Computed values

Cu3Au-type Mn3Ge; PET-OMat-S (machine-learned potential); enthalpy of formation -0.14 eV per atom
PdMn (No. 123), (001)-plane biaxial strain: +1%; PBEsol (remark: not the ground state); V/N 14.5 Å³ per atom [lab value: unstrained PdMn (P4/mmm): volume = 14.84 Å³/atom (diffraction)]
VBiF6 (No. 148); PBEsol; theoretical electronic band gap 0.00 eV
FeRu3WSi5 (No. 99); r2SCAN; theoretical electronic band gap 0.00 eV
bcc Ag, +3.6% [001] uniaxial strain; LDA (remark: doubtful); E_strain -4.684 meV/atom
C6H6O4 (No. 4), under 4 GPa pressure; HSE06+D3; theoretical minimum direct band gap 4.441 eV; hole eff. mass (directional harmonic avg.) 2.349 m_e
Co3Rh5 (P4/mmm); LDA (remark: doubtful: it includes the strain energy of another functional's geometry); enthalpy of formation 0.08 eV per atom
GaNi2W (No. 123); MS2; enthalpy of formation -0.17 eV per atom
PbTi3O7 (P21/m), -3% uniaxial strain along [100]; HSEsol; theoretical minimum direct band gap 3.577 eV
Sn2NiCoCa (No. 119); LDA; magnetic moment 0.12 μB/atom
PbNi5Si (No. 123); PBEsol; V/N 12.7 Å³ per atom
NbCuO3 (No. 12); PET-MAD-S 1.6 (machine-learned potential); V/N 13.6 Å³ per atom [lab value: volume = 13.54 Å³/atom (diffraction)]